DFT results

crystal, symmetry, case, theory, remark, result, measured
indium mononitride, #216, -4.5% equibiaxial strain in (001), PBE+D3, without LO-TO splitting, ω_max(Γ) 498 1/cm, "InN (F-43m): highest zone-centre phonon 457 cm⁻¹ (film, Raman scattering)"
K6NBr3, #225, -, DFT (PBEsol), -, D_calc 2.133 g/cm^3; mean nearest-neighbor separation 2.954 Å; lattice parameter a 11.50 Å; average distance from the Br site to the atoms in its nearest-neighbour shell 3.888 Å, -
Cr2PCl, #115, -, BLYP, -, total magnetic moment per atom 2.0 μ_B/atom, -
Y2Sc2InN5, #160, -4.5% equibiaxial strain in (11-20), DFT (PBE), -, hole effective mass mh* harmonically averaged over directions 0.738 m_e; total energy per atom referenced to zero strain 67.55 meV atom⁻¹; mean in-plane stress σ∥ (positive = tensile) -19.30 GPa, -
InBPAs, P3m1, -, DFT (LDA), -, minimum optical phonon frequency ω_min at the Γ point (imaginary modes negative) 64.67 1/cm, -
hafnium titanate, #47, under +6.75% shear between [001] and [100], PBE0, -, calculated direct band gap 4.095 eV, -
Nd2MnAs2, #63, -, DFT (PBE), -, enthalpy of formation -1.0 eV per atom, -
Na3BiSe3, #198, at 2 GPa, DFT (PBE), -, calculated E_gap 1.7 eV, -